TiO(SO4) (Pnma): theory against experiment

Volume. Measurements give 12.95 Å³/atom (298 K, diffraction). Calculations give 14.15 Å³/atom with SevenNet-0 (machine-learned potential), 14.07 Å³/atom with TPSS, 13.63 Å³/atom with rSCAN, 14 Å³/atom with MACE-MPA-0+D3(BJ) (machine-learned potential), 14.08 Å³/atom with CHGNet 0.3.0 (machine-learned potential), 13.66 Å³/atom with HSE06 hybrid DFT, 13.55 Å³/atom with PET-OMAD-S+D3(BJ) (machine-learned potential), 13.41 Å³/atom with HSEsol, 13.73 Å³/atom with PET-OMAD-S (machine-learned potential), 14.12 Å³/atom with SevenNet-l3i5 (machine-learned potential), 14.15 Å³/atom with DFT (PBE), 13.73 Å³/atom with r2SCAN meta-GGA, 13.74 Å³/atom with DFT (PBEsol) and 13.62 Å³/atom with r²SCAN+rVV10.